RaGe2Br6 in P4/mmm; r2SCAN+rVV10; formation energy from the elements: -1.13 eV atom⁻¹
rhombohedral NaCu4As2 in R-3m, no. 166; r2SCAN; formation energy from the elements: -0.19 eV atom⁻¹
BiTeI in P3m1; r2SCAN+rVV10; formation energy from the elements: -0.41 eV atom⁻¹ [measured: formation enthalpy -82.58 kJ/mol (298 K, EMF data of Aliev and Babanly 2008)]
orthorhombic KNaTe in Pnma, no. 62; HSE06+D3; formation energy from the elements: -1.19 eV atom⁻¹